At the rev-vdW-DF2 level, B2N3Sc (space group Cmcm) (under an applied pressure of 4 GPa) shows a theoretical direct gap E_g,dir of 1.920 eV. According to HSE06@PBE, ordered Mg0.5Zn0.5O (space group Pmc2_1) ([100] axis strained uniaxially by +0.8%) has a theoretical direct gap E_g,dir of 3.849 eV. Experiment gives Mg0.5Zn0.5O (alloy, P63mc) a band gap of 4.5 eV (film). At the PBE0@PBE level, Li6MgCl8 (space group Fm-3m) shows a theoretical direct gap E_g,dir of 8.563 eV. At the GW (G0W0@PBE) level, AlBN2 (space group P3m1) (under an applied pressure of 8 GPa) shows a theoretical direct gap E_g,dir of 6.767 eV. According to PBEsol, Y3ScSi6N8O6 (space group Cm) (-0.5% uniaxial strain along [100]) has a theoretical direct gap E_g,dir of 2.967 eV. According to GW (G0W0@LDA), 2H-WTe2 (space group P63/mmc) has a theoretical direct gap E_g,dir of 1.403 eV. According to r2SCAN, ordered W0.25Mo0.75Te2 (space group Imm2) (under an applied pressure of 3 GPa) has a theoretical direct gap E_g,dir of 1.036 eV. At the r2SCAN level, ordered Ge0.75Si0.25O2 (space group Cmmm) (at the lattice parameters of Sn3SiO8) shows a theoretical direct gap E_g,dir of 0.272 eV. According to HSE06@PBE, K2NiF4-type O4SnSr2 (space group I4/mmm) (+1.6% biaxial (110) strain at constant perpendicular cell length) has a theoretical direct gap E_g,dir of 4.538 eV. As measured, unstrained O4SnSr2 (Cmce) has an optical gap of 4.6 eV (roughly, at an unstated temperature, by optical absorption). At the HSE03 level, a sheet of Bi3SbSe6 shows a theoretical direct gap E_g,dir of 1.433 eV. According to r2SCAN0, AlCdInO4 (space group R3m) has a theoretical direct gap E_g,dir of 3.699 eV. At the GW (G0W0@PBE) level, LaO3Sc (space group P3m1) (at the lattice parameters of LaYO3) shows a theoretical direct gap E_g,dir of 5.369 eV. In experiments on unstrained LaO3Sc (Pnma), the band gap is 6.0 eV (onset of optical conductivity).